Li2CdGeS3Se (Cm) by PBEsol => mean atomic volume 21.5 Å^3/atom
CoFe2Ni9 (P4/mmm) by MACE-MPA-0 (machine-learned potential) => ΔHf -0.05 eV/atom
NbAu6Ag (C2/m), -3.6% uniaxial deformation along [001] by WC => N(E) within ~0.2 eV of EF 0.465 states/eV per atom
CB4Cl6O (R3m) by HSE06+D3 => a-axis length 11.22 Å, cell parameter along the c axis 7.609 Å, crystallographic density Dx 1.705 g/cm³, average nearest-neighbor distance 1.613 Å; vs measured: a = 11.15, c = 7.586 Å (292 K, diffraction)
HfZr4Hg (P4/mmm) by rMS-RPBEl => mean atomic volume 22.4 Å^3/atom
Cr8Ir (I4/mmm), +1.5% uniaxial deformation along [001] by r2SCAN (remark: doubtful) => total energy per atom referenced to zero strain 3.643 meV per atom
PbGeAs2 (I-42d), at 2 GPa by TM (remark: doubtful: it relaxed to a cell whose proportions differ from the given one's by over 8%) => mean atomic volume 23.8 Å^3/atom
Y5LiIn4 (P4/mmm), at 3 GPa by r2SCAN => N(E) within ~0.2 eV of EF 0.596 states/eV per atom
Pt5PbGe (P4/mmm) by LDA => elastic stiffness constant C33 284.2 GPa, elastic stiffness constant C44 61.64 GPa, Poisson's ratio from the Hill-averaged bulk and shear moduli 0.367, speed of sound (longitudinal, polycrystalline) 4.045 km s⁻¹, speed of sound (shear waves, polycrystal) 1.856 km s⁻¹, Debye temperature derived from elastic moduli 244.7 K
Cd3Zn5S4Se4 (P3m1), at 4 GPa by HSE06 => effective mass of electrons 0.17 m0
Gd2PtAl4Si2 (I4/mmm) by PBEsol => crystallographic density Dx 6.638 g/cm³, average nearest-neighbor distance 2.648 Å, a-axis length 4.172 Å, cell parameter along the c axis 19.36 Å, average distance from the Pt site to its 8 nearest neighbors 2.510 Å
Zr3NbAl2C2 (P3m1) by MS2 => N(E) within ~0.2 eV of EF 0.363 states/eV per atom
tetrataenite (FeNi) by HSE03 => magnetic moment 1.80 μ_B/atom; vs measured: Fe0.5Ni0.5 (alloy, Fm-3m): saturation moment per atom 1.56 μB (single crystal, 300 K, disordered, volume magnetization)
LuAlB2O6 (R-3) by LDA (remark: doubtful) => directionally averaged hole effective mass (harmonic mean) 2.185 m0
Hf5IrGa2 (I4/mmm) by r2SCAN => crystallographic density Dx 13.66 g/cm³, average nearest-neighbor distance 2.860 Å, a-axis length 4.828 Å, cell parameter along the c axis 12.77 Å, average distance from the Hf site to its 14 nearest neighbors 3.082 Å
Ba2Ta3O8 (C2/m) by PBEsol => ΔHf -2.78 eV/atom
CuCoSnTe4 (Imma) by PBEsol (remark: without LO-TO splitting) => highest phonon wavenumber at q = 0 (without LO–TO splitting) 233 cm^-1
phenanthrene (C14H10), at 1 GPa by rVV10 => min. optical phonon freq. at Γ (imag. as negative) 42.22 cm^-1
Ti4MnAu3 (P4/mmm), in the unit cell of Ti4MnCu3 by r²SCAN+rVV10 => N(E) within ~0.2 eV of EF 0.798 states/eV per atom, spin polarisation near the Fermi level 16.52 %, maximum atom-resolved spin moment 0.894 μB
Hf4B3C (Pm-3m) by r2SCAN => ΔHf -0.62 eV/atom
orthorhombic tin selenide (Pnma), applied [100]–[010] shear of +2.4% by DD-RSH-CAM => photon energy at which the absorption coefficient reaches 10 μm⁻¹ 1.615 eV, power reflection coefficient at 589 nm 47.51 %, RI at 589 nm 4.891, extinction coefficient at 589 nm 1.601, RI at 193 nm 1.018, extinction coefficient at 193 nm 2.336; vs measured: unstrained SnSe (Pnma): refractive index 3.595 (long-wavelength limit, n infinity)
C16H8N2 (P-1), at 1 GPa by HSE06+D3 => a-axis length 3.727 Å, cell parameter along the b axis 8.173 Å, cell parameter along the c axis 8.899 Å, crystallographic density Dx 1.493 g/cm³, average nearest-neighbor distance 1.167 Å, smallest first-neighbour distance of nitrogen 1.156 Å; vs measured: C16H8N2 (P-1): a = 3.798, b = 8.391, c = 9.099 Å (103 K, X-ray diffraction, on the paper's own axes)
N (Pa-3) by MS2 => theoretical band gap 7.99 eV; vs measured: N2 (Pa-3): optical gap 8.5 eV (film, 6 K, VUV absorption)
CdMg4Se3Te2 (Cm) by MACE-MPA-0 (machine-learned potential) (remark: without LO-TO splitting) => highest phonon wavenumber at q = 0 (without LO–TO splitting) 273 cm^-1